Calculated properties

triclinic TiGe3N4O2 in P1, No. 1
functional: r²SCAN
ω_max(Γ) of the simulation cell: 900.0 cm-1
enthalpy of mixing ΔH_mix from the Cmc21 end members Ge2N2O and Ti2N2O: 26.29 meV/atom

orthorhombic Cs2Li2MgZnS4 in C222, No. 21
functional: PBEsol+D3(BJ)
harmonic average of the effective mass of holes over crystal directions: 0.900 mₑ
arithmetic mean of the Voigt and Reuss shear moduli: 26.18 GPa
Hill Young's modulus E_H: 63.66 GPa
ω_max(Γ) of the simulation cell: 495.0 cm-1
enthalpy of mixing ΔH_mix from the I-4m2 end members CsLiMgS2 and CsLiZnS2: 3.650 meV/atom
Poisson's ratio (Hill): 0.216

rhombohedral AuSn in R-3m, No. 166
functional: GGA-PBEsol
density of states within about 0.2 eV of the Fermi energy: 0.413 states/eV per atom
⟨v_F⟩: 13.53 10⁵ m/s
arithmetic mean of the Voigt and Reuss shear moduli: 15.72 GPa
Hill Young's modulus E_H: 43.91 GPa
ΔE (vs. P63/mmc phase): 57.30 meV/atom
Poisson's ratio (Hill): 0.397
experiment: AuSn (P63/mmc): Young's modulus 71 GPa (resonance); AuSn (δ, P63/mmc): Poisson's ratio 0.3 (bulk specimen, resonance)

monoclinic RbAgZnS2 in C2/c, No. 15
functional: MS0
conduction-band effective mass: 0.23 mₑ

orthorhombic HfNbV2C4 in Cmmm, No. 65
functional: HSE03
calculated VBM–CBM gap: 0.00 eV

trigonal CuHfN2 in P3m1, No. 156
functional: r²SCAN+rVV10
calculated VBM–CBM gap: 0.00 eV

tetragonal Ga2Al4P3As3 in P-4m2, No. 115
functional: PET-MAD-S 1.6+D3(BJ) (machine-learned potential)
arithmetic mean of the Voigt and Reuss shear moduli: 44.16 GPa
Hill Young's modulus E_H: 110.5 GPa
elastic constant C11: 142.8 GPa
elastic constant C12: 25.49 GPa
elastic constant C13: 54.32 GPa
elastic constant C33: 113.4 GPa

trigonal TiSTe in P-3m1, No. 164, (0001) in-plane biaxial strain of -4.5%, no out-of-plane cell relaxation
functional: rVV10
density of states within about 0.2 eV of the Fermi energy: 0.553 states/eV per atom
E_strained − E_unstrained: 41.01 meV/atom
mean in-plane normal stress in the tension-positive convention: -6.720 GPa

Ag3VTe4 in P-43m
functional: HISS
lowest ω_opt(Γ) (< 0 if imaginary): 34.31 cm-1

cubic In2MnHgF6 in Fm-3m, No. 225
functional: r²SCAN
E_f: -2.02 eV/atom

tetragonal Cs4TlI4Cl in I4, No. 79, uniaxial [100] strain of -1.6%
functional: r²SCAN
atomic volume: 53.2 Å^3/atom

VB3 in C2/m
functional: r²SCAN
calculated VBM–CBM gap: 0.00 eV